{"compound": "Ta₃WN₄", "space_group": "Imm2", "method": "r2SCAN", "maximum first-shell bond length around tantalum [angstrom]": 2.231}
{"compound": "TaSiC2", "space_group": "P3m1", "method": "PBEsol", "cell volume per atom [A^3/atom]": 12.1}
{"compound": "Co3Pd5Ni2", "space_group": "P3m1", "system": "+1.5% uniaxial strain along [11-20]", "method": "PBE", "unit-cell parameter a [angstrom]": 2.684, "c-axis lattice parameter [angstrom]": 21.29, "D_calc [g/cm3]": 10.22, "⟨dNN⟩ [angstrom]": 2.554, "distance from palladium to the closest atom in its first coordination shell [angstrom]": 2.600, "maximum first-shell bond length around palladium [angstrom]": 2.858}
{"compound": "Pb₂AlNbO₆", "space_group": "P4/mmm", "method": "PET-OMat-S (machine-learned potential)", "GH [GPa]": 94.87, "polycrystalline Young's modulus (Hill) [GPa]": 239.6, "C11 [GPa]": 305.0, "C12 [GPa]": 103.7, "C13 [GPa]": 110.3, "C33 [GPa]": 258.6}
{"compound": "LaLuAl₂O₆", "space_group": "R32", "method": "PW91", "calculated min. direct gap [eV]": 5.008}
{"compound": "PtSO", "space_group": "R3m", "method": "PBE+D3(BJ)", "cell volume per atom [A^3/atom]": 16.8}
{"compound": "SiO2", "space_group": "P213", "system": "+2.4% uniaxial strain along [110]", "method": "PBEsol", "strain energy per atom [meV per atom]": 0.921, "stress along the uniaxial loading direction (positive for tension) [GPa]": 1.334}
{"compound": "pyrite-type platinum diphosphide", "method": "HSE06@PBE", "calculated min. direct gap [eV]": 2.119}
{"compound": "Na2PdC2", "space_group": "P-3m1", "system": "at 5 GPa", "method": "rSCAN", "calculated band gap Eg [eV]": 0.85, "observed": "Na2PdC2 (P-3m1) at ambient pressure: smallest direct gap 2.09 eV (powder, diffuse reflectance)"}
{"compound": "ScInN₂", "space_group": "P3m1", "method": "PBE", "remark": "without LO-TO splitting", "maximum zone-center phonon frequency (no LO-TO splitting) [cm⁻¹]": 549}
{"compound": "Ni₃Te₂", "space_group": "P2₁/m", "system": "(001) plane strained biaxially by +0.5%", "method": "rSCAN", "electronic DOS in a window of about ±0.2 eV centered on the Fermi energy [states/eV per atom]": 0.765}
{"compound": "ScIn₃Al₂N₆", "space_group": "P3m1", "system": "+1.5% [0001] uniaxial strain", "method": "PBEsol", "strain energy per atom [meV per atom]": 1.927, "stress along the uniaxial loading direction (positive for tension) [GPa]": 3.171}
{"compound": "CdZn2O3", "space_group": "Imm2", "system": "-0.75% biaxial strain in the (100) plane", "method": "PBE", "unit-cell parameter a [angstrom]": 3.392, "unit cell dimension b [angstrom]": 10.12, "c-axis lattice parameter [angstrom]": 4.779, "D_calc [g/cm3]": 5.896, "⟨dNN⟩ [angstrom]": 2.030, "distance from zinc to the closest atom in its first coordination shell [angstrom]": 1.988}
{"compound": "MoAg", "space_group": "Cmmm", "system": "+1.2% [100] uniaxial strain", "method": "PBEsol", "remark": "without LO-TO splitting", "maximum zone-center phonon frequency (no LO-TO splitting) [cm⁻¹]": 211}
{"compound": "Sc₂PbSnO₆", "space_group": "Pmm2", "method": "SevenNet-l3i5 (machine-learned potential)", "cell volume per atom [A^3/atom]": 16.0}
{"compound": "Pt₆CoNiSi₈", "space_group": "Cm", "system": "(001) plane strained biaxially by +2%", "method": "SevenNet-l3i5 (machine-learned potential)", "cell volume per atom [A^3/atom]": 14.8}